Computed values

We ran vdW-DF3-opt1 on Ba$_{2}$PtCu (R3m) and found that its DOS near E$_{F}$ (about ±0.4 eV) is 0.736 states/eV per atom.
We ran WC on W (wolfram) (Pm$\bar{3}$n) (remark: doubtful: the average over energy may be far from the value at the Fermi level itself, and can even change the other way) and found that its DOS near E$_{F}$ (about ±0.4 eV) is 0.438 states/eV per atom.
When Ti$_{3}$W (Cmcm) is calculated with r²SCAN, the atomic volume is 16.5 Å³ per atom.
We ran LDA on an isolated sheet of WMo$_{2}$Se$_{4}$Te$_{2}$ (Cm) (1 layer thick) and found that its orientationally averaged effective hole mass (harmonic average) is 0.653 m₀.
We ran rev-vdW-DF2 on a neutral B vacancy (V$_\text{B}$) (site 3 of 3) in Mo$_{2}$Ir$_{3}$B$_{5}$ (Imm2) (50 atoms/cell) and found that its DOS near E$_{F}$ (about ±0.4 eV) is 0.366 states/eV per atom.
We ran N12 on MgGa$_{5}$ (C2/m) and found that its DOS near E$_{F}$ (about ±0.4 eV) is 0.376 states/eV per atom.
When a neutral Ga antisite on the Ti site (Ga$_\text{Ti}$) in Ti$_{2}$Ni$_{2}$Ga (P4/mbm) (30 atoms/cell) is calculated with rMS-RPBEl, the DOS near E$_{F}$ (about ±0.4 eV) is 0.626 states/eV per atom.
We ran HSE06 on a (0 1 0)-oriented surface of TiMo$_{3}$ (Cmmm) (9.0 Å slab) (remark: doubtful: it includes the strain energy of another functional's geometry) and found that its E$_{surf}$ is 2.89 J/m².
We ran PET-OMat-S (machine-learned potential) on an Al dopant on a Pt site (Al$_\text{Pt}$) in HfPtSi (Pnma) (1-in-8 replacement) and found that its ΔE$_{sub}$ is 1.75 eV.
We ran HSE12 on a (0 0 1)-oriented surface of La$_{4}$Zn$_{2}$O (I4/mmm) (7.3 Å slab) and found that its DOS near E$_{F}$ (about ±0.2 eV) is 0.666 states/eV per atom.
We ran r²SCAN on a (1 1 0)-oriented surface of ScVFe$_{2}$ (P4/mmm) (6.2 Å slab) (remark: doubtful) and found that its calculated band-gap energy is 0.00 eV.
We ran PET-OMAD-S (machine-learned potential) on Mo4GaGeC2 (P-6m2) and found that its c$_{44}$ is 124.2 GPa, its Poisson's ratio from the Hill-averaged bulk and shear moduli is 0.315, its v$_{L}$ (polycrystal) is 5.866 km/s, its shear sound speed (polycrystalline) is 3.046 km/s and its Debye temperature Θ$_{D}$ from the average sound velocity is 431.3 K.
We ran PBEsol on the (010) surface of Sc2Fe2CSn2 (C2/m) (6.7 Å film) and found that its DOS near E$_{F}$ (about ±0.2 eV) is 0.779 states/eV per atom, its spin polarization ratio near the Fermi energy is -12.88 % and its largest local magnetic moment (spin contribution) is 1.302 Bohr magnetons.
We ran PBEsol on the (110) surface of Au4Ag4Sn (I4/mmm) (12.6 Å film) and found that its E$_{surf}$ is 1.20 J/m².
When V3MnIr4 (Cmmm) is calculated with PBEsol, the DOS near E$_{F}$ (about ±0.4 eV) is 0.901 states/eV per atom, the spin polarization ratio near the Fermi energy is -1.18 % and the largest local magnetic moment (spin contribution) is 1.740 Bohr magnetons.
When an Au dopant on a Mg site (Au$_\text{Mg}$) in chalcopyrite magnesium germanium diphosphide (1-in-10 replacement) is calculated with SevenNet-l3i5 (machine-learned potential), the ΔE$_{sub}$ is 1.31 eV.
When neutral interstitial O (O$_\text{i}$) in calcite-type iron(III) borate (40 atoms/cell) is calculated with PBEsol, the net μ$_{spin}$ per cell is 0.000 Bohr magnetons and the largest local magnetic moment (spin contribution) is 3.594 Bohr magnetons.
We ran HSE06 on a (0 1 0)-oriented surface of Bi$_{4}$S$_{5}$Se (C2/m) (6.1 Å slab) and found that its ionisation energy is 5.68 eV.
When CaYRhGa (Amm2) is calculated with PBEsol, the frequency of the lowest Γ-point optical mode (negative values denote imaginary frequencies) is 103.1 1/cm.
We ran HSE06 on a (1 0 0)-oriented surface of MgZrN$_{2}$ (Pnma) (9.6 Å slab) and found that its calculated minimum direct energy gap is 2.793 eV.
We ran rVV10 on a W dopant on a Ta site (W$_\text{Ta}$) in HfTaSe (P4/nmm) (1-in-8 replacement) and found that its DOS near E$_{F}$ (about ±0.4 eV) is 0.551 states/eV per atom.
We ran r2SCAN+rVV10 on La$_{5}$NS$_{4}$ (I4/mmm) and found that its atomic volume is 24.0 Å³ per atom.
When Y4Sc3InN8 (Imm2) is calculated with HSE06, the calculated largest spacing between adjacent energy levels near the Fermi level is 1.295 eV and the calculated occupied-unoccupied gap is 1.295 eV.
We ran PBEsol on BaPdSn3 (I4mm) and found that its formation energy is -0.71 eV per atom.
Measurements on WCo3 (P63/mmc) find a volume of 11.69 Å³/atom (diffraction). When WCo3 (Pmmn) is calculated with r²SCAN, the atomic volume is 11.4 Å³ per atom.
Experimentally, MgGeN2 (Pna21) has a band gap of 4.28 eV (film, optical transmittance). When wurtzite-derived magnesium germanium nitride is calculated with HISS, the calculated largest spacing between adjacent energy levels near the Fermi level is 5.229 eV and the calculated occupied-unoccupied gap is 5.229 eV.
When the (010) surface of Ag2Al (P21/m) (10.4 Å film) is calculated with HISS, the calculated band-gap energy is 0.00 eV.
We ran r2SCAN+rVV10 on Sc$_{4}$Cu$_{2}$ZnAl (R$\bar{3}$m) and found that its atomic volume is 17.9 Å³ per atom.
When a neutral Al vacancy (site 6 of 6) in Al6BP7 (R3m) (56-atom cell) is calculated with r2SCAN+rVV10 (remark: doubtful: the moment doesn't fit the electron count, so bands are partly filled on this k-mesh), the net μ$_{spin}$ per cell is 1.147 Bohr magnetons and the largest local magnetic moment (spin contribution) is 0.185 Bohr magnetons.
When an isolated sheet of Hf$_{2}$S$_{2}$SeTe (Pm) (1 layer thick) is calculated with HSEsol, the calculated band-gap energy is 0.43 eV.
We ran N12 on a neutral S vacancy (V$_\text{S}$) in ThS$_{2}$ (thorium disulphide) (Fm$\bar{3}$m) (48-atom host supercell, S-rich regime) and found that its formation enthalpy is 3.86 eV.
We ran HSE06 on a neutral C-on-Si antisite in TaSiC2 (P-4m2) (32-atom cell, from the pure elements) (remark: doubtful: it includes the strain energy of another functional's geometry) and found that its formation enthalpy is 4.90 eV.